Computed values

Calculations on Pb<sub>2</sub>ZrTiO<sub>6</sub> (lead zirconium titanium oxide) (P4/mmm, tetragonal) (relaxed from Cmmm) with DFT-r2SCAN yield a crystallographic density D<sub>x</sub> of 8.129 g/cm^3, a mean nearest-neighbour distance of 2.156 angstrom, a lattice parameter a of 5.705 angstrom, a unit cell dimension c of 4.076 angstrom and a minimum distance from Pb to any other atom of 2.853 angstrom.
With DFT-r2SCAN, we obtain for LiBiWO6 (Imma) a crystallographic density D<sub>x</sub> of 5.775 g/cm^3, a mean nearest-neighbour distance of 2.004 angstrom, a lattice parameter a of 7.356 angstrom, a b-axis length of 7.396 angstrom, a unit cell dimension c of 10.48 angstrom and a mean distance d<sub>avg</sub> of the 6 nearest atoms from the Bi site of 2.092 angstrom.
With DFT-PBE, we obtain for PtSi (P213) a crystallographic density D<sub>x</sub> of 12.17 g/cm^3, a mean nearest-neighbour distance of 2.463 angstrom, a lattice parameter a of 4.957 angstrom and a mean distance d<sub>avg</sub> of the 13 nearest atoms from the Pt site of 2.914 angstrom. Measurements on PtSi (Pnma) find a density of 12.4 g/cm³ (300 K).
Calculations on AuInSe<sub>2</sub> (gold indium selenide) (P3m1, trigonal) with PBE+D3(BJ) yield a crystallographic density D<sub>x</sub> of 6.970 g/cm^3, a mean nearest-neighbour distance of 2.590 angstrom, a lattice parameter a of 4.322 angstrom, a unit cell dimension c of 6.917 angstrom and a mean distance d<sub>avg</sub> of the 7 nearest atoms from the In site of 3.184 angstrom.
Calculations on the Ti-Ga compound Ti<sub>2</sub>Ga (P6<sub>3</sub>/mmc, hexagonal) with DFT-PBEsol yield a crystallographic density D<sub>x</sub> of 5.870 g/cm^3, a mean nearest-neighbour distance of 2.622 angstrom, a lattice parameter a of 4.479 angstrom, a unit cell dimension c of 5.388 angstrom and an average distance from the Ti site to its first coordination shell of 2.841 angstrom. In experiments on Ti2Ga (P63/mmc), a = 4.514 Å (B8_2 (Ni2In type)).
Calculations on M-TaYO<sub>4</sub> (C2/c, monoclinic) with DFT-PBE yield a crystallographic density D<sub>x</sub> of 7.362 g/cm^3, a mean nearest-neighbour distance of 1.976 angstrom, a lattice parameter a of 7.029 angstrom, a b-axis length of 11.07 angstrom, a unit cell dimension c of 5.095 angstrom and a conventional unit cell angle β of 130.6 degrees. In the lab, it shows b = 10.931 Å (powder X-ray diffraction, on the paper's own axes). In the lab, TaYO4 (phase not stated) shows a density of 7.5 g/cm³ (Nb-activated phosphor).
Calculations on AsNbO4 (Cmcm) with DFT-PBE yield a crystallographic density D<sub>x</sub> of 4.659 g/cm^3, a mean nearest-neighbour distance of 1.893 angstrom, a lattice parameter a of 7.106 angstrom, a b-axis length of 7.493 angstrom, a unit cell dimension c of 6.207 angstrom and a mean distance d<sub>avg</sub> of the 6 nearest atoms from the Nb site of 2.008 angstrom.
Calculations on HfW<sub>2</sub>N<sub>3</sub> (hafnium tungsten nitride) (P-3m1, trigonal) with DFT-PBEsol yield a crystallographic density D<sub>x</sub> of 15.60 g/cm^3, a mean nearest-neighbour distance of 2.160 angstrom, a lattice parameter a of 3.069 angstrom, a unit cell dimension c of 7.674 angstrom and a mean distance d<sub>avg</sub> of the 6 nearest atoms from the W site of 2.178 angstrom.
Calculations on cubic Sn<sub>2</sub>Bi<sub>2</sub>O<sub>7</sub> ((001) plane strained biaxially by +3%) with DFT-PBEsol yield a crystallographic density D<sub>x</sub> of 8.203 g/cm^3, a mean nearest-neighbour distance of 2.157 angstrom, a d<sub>min</sub>(Sn–first shell) of 2.086 angstrom, a longest Sn–X distance (X = first-shell neighbor) of 2.113 angstrom and a perpendicular strain ε<sub>⊥</sub> along the (001) normal of -2.441 %.
Calculations on the Mo-Ag compound MoAg (R-3m, rhombohedral) with DFT-PBEsol yield a crystallographic density D<sub>x</sub> of 10.70 g/cm^3, a mean nearest-neighbour distance of 2.738 angstrom, a lattice parameter a of 2.738 angstrom, a unit cell dimension c of 14.62 angstrom and a mean distance d<sub>avg</sub> of the 12 nearest atoms from the Ag site of 2.821 angstrom.
Calculations on Hg<sub>6</sub>SSe<sub>2</sub>Te<sub>3</sub> (P3m1, trigonal) with DFT-PBEsol yield a crystallographic density D<sub>x</sub> of 7.887 g/cm^3, a mean nearest-neighbour distance of 2.673 angstrom, a lattice parameter a of 4.450 angstrom and a mean distance d<sub>avg</sub> of the 4 nearest atoms from the Hg site of 2.728 angstrom.
With DFT-PBE, we obtain for zinc-blende GaSb a crystallographic density D<sub>x</sub> of 5.291 g/cm^3, a mean nearest-neighbour distance of 2.692 angstrom, a lattice parameter a of 6.218 angstrom and a mean distance d<sub>avg</sub> of the 4 nearest atoms from the Sb site of 2.692 angstrom. Experimentally, GaSb (F-43m) has a density of 5.63 g/cm³ (zincblende, 300 K) and a = 6.09 Å (single crystal, 300 K).
With DFT-PBEsol, we obtain for Fe5Co3 (Im-3m) (-0.8% biaxial strain in the (001) plane) a crystallographic density D<sub>x</sub> of 8.668 g/cm^3, a mean nearest-neighbour distance of 2.421 angstrom, a d<sub>min</sub>(Fe–first shell) of 2.421 angstrom, a longest Fe–X distance (X = first-shell neighbor) of 2.421 angstrom and a perpendicular strain ε<sub>⊥</sub> along the (001) normal of 0.877 %.
With DFT-r2SCAN, we obtain for L10 PdAu (P4/mmm) a crystallographic density D<sub>x</sub> of 15.54 g/cm^3 and a mean nearest-neighbour distance of 2.840 angstrom.
With DFT-PBE, we obtain for WO3 (P4/nmm) a crystallographic density D<sub>x</sub> of 6.712 g/cm^3, a mean nearest-neighbour distance of 1.841 angstrom, a lattice parameter a of 5.366 angstrom and a unit cell dimension c of 3.984 angstrom. In experiments on WO3 (P4/nmm), a = 5.25, c = 3.915 Å (α (tetragonal), phase stable 720 to 900 C). In experiments on WO3 (P21/c), the density is 7.16 g/cm³ (specific gravity).
With rev-vdW-DF2, we obtain for CdSe (cadmium selenide) (Cmcm, orthorhombic) a crystallographic density D<sub>x</sub> of 6.306 g/cm^3, a mean nearest-neighbour distance of 2.765 angstrom, a lattice parameter a of 3.917 angstrom, a b-axis length of 12.98 angstrom, a unit cell dimension c of 3.966 angstrom and a mean distance d<sub>avg</sub> of the 5 nearest atoms from the Cd site of 2.810 angstrom. In experiments on CdSe (wurtzite, P63mc), the density is 5.6738 g/cm³ (298 K, X-ray density).
With DFT-r2SCAN, we obtain for Hf<sub>3</sub>TaTi<sub>2</sub>N<sub>6</sub> (hafnium tantalum titanium nitride) (C2/m, monoclinic) a crystallographic density D<sub>x</sub> of 11.51 g/cm^3, a mean nearest-neighbour distance of 2.188 angstrom, a lattice parameter a of 9.872 angstrom, a b-axis length of 4.423 angstrom, a unit cell dimension c of 6.245 angstrom and a conventional unit cell angle β of 108.4 degrees.
With DFT-PBEsol, we obtain for the Fe-Pt-Ni compound FePt<sub>2</sub>Ni<sub>2</sub> (Imm2, orthorhombic) a crystallographic density D<sub>x</sub> of 14.77 g/cm^3, a mean nearest-neighbour distance of 2.466 angstrom, a lattice parameter a of 2.647 angstrom, a b-axis length of 3.606 angstrom, a unit cell dimension c of 13.27 angstrom and a mean distance d<sub>avg</sub> of the 12 nearest atoms from the Fe site of 2.599 angstrom.
With DFT-PBE, we obtain for TiVO<sub>4</sub> (titanium vanadium oxide) (Imm2, orthorhombic) a crystallographic density D<sub>x</sub> of 3.964 g/cm^3, a mean nearest-neighbour distance of 1.915 angstrom, a lattice parameter a of 3.709 angstrom, a b-axis length of 3.827 angstrom, a unit cell dimension c of 9.607 angstrom and a minimum distance from V to any other atom of 1.895 angstrom.
With DFT-PBEsol, we obtain for KYCuO<sub>3</sub> (potassium yttrium copper oxide) (Imm2, orthorhombic) a crystallographic density D<sub>x</sub> of 5.051 g/cm^3, a mean nearest-neighbour distance of 2.049 angstrom, a lattice parameter a of 3.371 angstrom, a b-axis length of 3.904 angstrom, a unit cell dimension c of 11.97 angstrom and an average distance from the Y site to its first coordination shell of 2.110 angstrom.
Calculations on 6H-ZnSe with DFT-PBE yield a crystallographic density D<sub>x</sub> of 5.069 g/cm^3, a mean nearest-neighbour distance of 2.485 angstrom, a lattice parameter a of 4.057 angstrom, a unit cell dimension c of 19.91 angstrom and a mean distance d<sub>avg</sub> of the 4 nearest atoms from the Se site of 2.486 angstrom. In the lab, ZnSe (F-43m) shows a density of 5.26 g/cm³ (300 K).
Calculations on the W-Ta compound W<sub>5</sub>Ta (Cmmm, orthorhombic) with DFT-PBE yield a crystallographic density D<sub>x</sub> of 18.55 g/cm^3, a mean nearest-neighbour distance of 2.750 angstrom, a lattice parameter a of 3.199 angstrom, a b-axis length of 4.534 angstrom, a unit cell dimension c of 13.58 angstrom and a mean distance d<sub>avg</sub> of the 8 nearest atoms from the Ta site of 2.796 angstrom.
With DFT-PBEsol, we obtain for Ni<sub>4</sub>HgGe (nickel mercury germanide) (P-6m2, hexagonal) a crystallographic density D<sub>x</sub> of 11.18 g/cm^3, a mean nearest-neighbour distance of 2.411 angstrom, a lattice parameter a of 4.146 angstrom, a unit cell dimension c of 5.069 angstrom and a mean distance d<sub>avg</sub> of the 11 nearest atoms from the Hg site of 2.602 angstrom.
With DFT-PBEsol, we obtain for the Rh-Ni-Fe compound RhNi<sub>2</sub>Fe<sub>3</sub> (P3m1, trigonal) a crystallographic density D<sub>x</sub> of 9.265 g/cm^3, a mean nearest-neighbour distance of 2.424 angstrom, a lattice parameter a of 4.022 angstrom, a unit cell dimension c of 4.963 angstrom and a mean distance d<sub>avg</sub> of the 14 nearest atoms from the Rh site of 2.638 angstrom.